Calculated properties

crystal & space group & theory & result & observed \\
\hline
Zn2Hg2SSeTe2 & Fmm2 & AM05 & energy relative to the composition-weighted average of Hg$_4$SSeTe$_2$ and Zn$_4$SSeTe$_2$ in their I$\bar{4}$2m forms 14.53 meV per atom & - \\
ordered In$_{0.5}$Ga$_{0.5}$Se$_{0.25}$S$_{0.5}$Te$_{0.25}$ & Cm & r²SCAN+D3(BJ) & average distance from Se to its 3 nearest neighbors 2.582 Å; average distance from S to its 3 nearest neighbors 2.452 Å & - \\
As$_3$BN$_4$ & P$\bar{4}$3m & SOGGA & mean atomic volume 11.5 Å^3/atom & - \\
TiCu$_4$Te$_3$S & Cm & PET-OMAD-S (machine-learned potential) & G$_{VRH}$ 27.86 GPa; VRH-averaged elastic modulus E 73.06 GPa; maximum zone-centre phonon frequency ω$_{max}$ of the modelled cell 385.1 cm⁻¹; energy relative to the composition-weighted average of Cu$_4$TiS$_4$ and Cu$_4$TiTe$_4$ in their I$\bar{4}$2m forms 9.666 meV per atom; Poisson's ratio (Hill) 0.311; polycrystalline longitudinal sound velocity 4.048 km/s & - \\
Ga$_2$Sb & P6$_3$/mmc & optB86b-vdW & mean atomic volume 22.2 Å^3/atom & - \\
ordered BaHf$_{0.5}$Ti$_{0.5}$RhAs$_2$ & C222 & r²SCAN+SOC & density of states within about 0.2 eV of the Fermi energy 0.408 states/eV per atom & - \\
ordered Na$_{0.5}$Li$_{0.5}$SnCl$_3$ & R3 & DFT (PBEsol) & static dielectric constant ε$_0$ 16.7 & - \\
GaLiSe$_2$ & I$\bar{4}$2d & WC & theoretical bandgap 2.06 eV & band gap = 3.4 eV (powder, optical band gap) \\